* GeHfMg$_{2}$O$_{6}$ (space group R3, No. 146): DFT (PBEsol) m$_{e}$* 0.45 m₀
* gallium antimonide (GaSb), +3% uniaxial strain parallel to [111]: DFT-LDA (remark: without LO-TO splitting) maximum zone-center phonon frequency (no LO-TO splitting) 223 cm⁻¹; vs lab value: unstrained GaSb (zinc blende, F-43m): highest zone-centre phonon 225.6 cm⁻¹ (Raman scattering)
* W3MoO12 (space group Amm2), +1.2% uniaxial strain along [010]: r2SCAN meta-GGA computed lowest direct band-gap energy E$_{dir}$ 0.666 eV
* tungsten phosphide (WP) (space group P6$_{3}$mc, No. 186): PET-MAD-S 1.6 (machine-learned potential) elastic constant C$_{44}$ 2.20 GPa, Poisson's ratio (Hill) 0.437